AsCrFe (P4/nmm, tetragonal) / PBEsol (remark: doubtful) / incompressibility: 178 GPa
periclase (magnesia), (0 0 1) facet, film thickness 8.5 Å / PBE+D3 / calculated lowest direct bandgap: 3.617 eV [lab value: bulk MgO (Fm-3m): band gap = 7.6 eV]
NaZnP (P4/nmm), (100) surface, 8.0 Å film / HSEsol / ionization energy: 4.06 eV
InMg$_{6}$Zn$_{5}$ (Imm2, orthorhombic) / r2SCAN / theoretical density: 4.221 g/cm³ / average distance from each atom to its closest neighbor: 2.682 Å / lattice constant a: 8.741 Å / cell parameter along the b axis: 9.695 Å / c-axis lattice parameter: 5.455 Å / average distance from In to its 12 nearest neighbors: 3.078 Å
Y3Ti3Al2C2 (P4mm) / PBE / average DOS within approximately ±0.4 eV of the Fermi level: 0.675 states/eV per atom
Au$_{2}$Cu$_{2}$In$_{3}$Sn (P3m1, trigonal) / revPBE+D3(BJ) (remark: doubtful: it includes the strain energy of another functional's geometry) / formation energy: -0.03 eV/atom
GeLi$_{2}$Zn(1 1 0) surface (F-43m, cubic), film thickness 10.8 Å / r2SCAN / average DOS within approximately ±0.2 eV of the Fermi level: 0.123 states/eV per atom
GaInSb$_{2}$(1 0 0) surface (Pmn2$_{1}$, orthorhombic), film thickness 6.6 Å / LDA / average distance from each atom to its closest neighbor: 2.662 Å / slab thickness d between the centres of the outermost atoms: 5.057 Å / minimum distance between any two atoms: 2.594 Å
1T-NiTe2 (P-3m1), (10-10) surface, 6.7 Å film / PBE / surface formation energy: 0.35 J m⁻²
AuITe$_{2}$ (Pmma, orthorhombic) / PBE / average volume per atom: 32.3 Å³ per atom [lab value: volume = 30.24 Å³/atom (diffraction)]
Te$_{4}$Ti$_{5}$(0 0 1) surface (I4/m, tetragonal), film thickness 3.7 Å / optB88-vdW (remark: doubtful: it includes the strain energy of another functional's geometry) / surface formation energy: 1.00 J m⁻²
K$_{2}$MnTe$_{2}$ (Ibam, orthorhombic), point defect Sb$_\text{Te}$, doped with 25% antimony / PBE / lattice constant a: 7.441 Å / cell parameter along the b axis: 14.40 Å / c-axis lattice parameter: 6.930 Å / average distance from the impurity site to the 2 nearest atoms: 2.668 Å / change in average atomic volume: -0.728 %